With Stillinger-Weber (force field), we obtain for ordered Cd0.2Hg0.8S (R3m, rhombohedral) a volume of 25 Å³ per atom. With rigid-ion Morse (force field), we obtain for tetragonal zirconium oxide (under biaxial strain of -3.6% in the (001) plane, other dimensions fixed) (remark: doubtful; without LO-TO splitting) a highest zone-center phonon frequency of 831 cm⁻¹. Measurements on unstrained ZrO2 (tetragonal, P42/nmc) find a highest zone-centre phonon of 648 cm⁻¹ (powder, Raman spectroscopy). Calculations on Cd2In3AlO8 (R-3m) with HSE06@PBE yield a calculated band gap of 2.7 eV. Calculations on ordered Ta0.25Nb0.75Co2 (P3m1, trigonal) (ferromagnetic) with r2SCAN (remark: doubtful) yield a net magnetic moment of 0.8 μB per atom. With PBE, we obtain for K2NaCl3 (potassium sodium chloride) (P-3m1, trigonal) (P-3m1-ordered, unlike-pair fraction 17%) an energy relative to the P-3m1 order with 33% unlike pairs of -0.109 meV/atom. Calculations on PbCd2S3 (lead cadmium sulfide) (Cc, monoclinic) (ordered, space group Cc) with mBJ yield a calculated band gap of 2.8 eV. With PET-OMat-S (machine-learned potential), we obtain for Li2NiHfS4 (lithium nickel hafnium sulfide) (P2/m, monoclinic) (remark: without LO-TO splitting) a highest zone-center phonon frequency of 396 cm⁻¹. With rev-vdW-DF2, we obtain for Sn3ZnO4 (R3m) a volume of 17 Å³ per atom.